DFT results

We ran GLLB-SC on PbCa2F6 (space group P-3m1) and found that its calculated band gap is 7.68 eV.
We ran PET-OMAD-S (machine-learned potential) on CdZnS2 (space group P3m1) and found that its shear modulus (Hill average) is 22.96 GPa, its Young's modulus (Hill average) is 61.72 GPa, its elastic constant C11 is 93.84 GPa, its elastic constant C12 is 50.88 GPa, its elastic constant C13 is 46.12 GPa and its elastic constant C33 is 124.3 GPa.
We ran SevenNet-0 (machine-learned potential) on the hafnium tantalum niobium nitride HfTa2Nb2N5 (space group I4mm) and found that its lowest optical phonon at the zone centre (negative if imaginary) is 50.54 cm⁻¹.
When spinel Mg2SiO4 is calculated with LDA (remark: doubtful: it includes the strain energy of another functional's geometry), the formation energy is -3.19 eV per atom. When it is measured, the formation enthalpy is -2130 kJ/mol (298.15 K).
We ran Tersoff (force field) on Ge-III (ε_[110] = -1.2%, uniaxial) (remark: without LO-TO splitting) and found that its highest zone-center phonon is 294 cm⁻¹. Experiment gives unstrained Ge (diamond cubic, Fd-3m) a highest zone-centre phonon of 300.5 cm⁻¹ (300 K, micro-Raman spectroscopy).
When CdZnSeTe (space group P3m1) (ε_[11-20] = -0.8%, uniaxial) is calculated with Stillinger-Weber (force field), the lowest optical phonon at the zone centre (negative if imaginary) is 68.82 cm⁻¹.
When a sheet of BSb is calculated with WC, the calculated band gap is 0.34 eV.
We ran PBEsol on C5SnN8 (space group I-4) (under 3 GPa) and found that its lattice constant a is 6.561 Å, its lattice constant c is 5.551 Å, its density is 4.043 g/cm³, its mean distance to the nearest neighbour is 1.386 Å, its shortest distance from Sn to its first shell of neighbours is 2.043 Å and its longest distance from Sn to its first shell of neighbours is 2.043 Å.
We ran PET-OMAD-S (machine-learned potential) on Cd8SSe4Te3 (space group P3m1) (+1% biaxial strain in the (0001) plane, other dimensions held) and found that its energy relative to the unstrained cell is 1.909 meV/atom and its mean in-plane stress, positive in tension is 1.003 GPa.
We ran r2SCAN+rVV10 on Co3NiSiPb (space group P3m1) and found that its magnetic moment is 0.61 μB per atom.
When Fe2Se3O9 (space group P6_3/m) (ε_[0001] = +3%, uniaxial) is calculated with HSEsol (remark: not the ground state), the calculated band gap is 2.83 eV.
We ran SevenNet-0 (machine-learned potential) on Ga3AlP2Sb2 (space group Pmm2) and found that its bulk modulus is 56 GPa.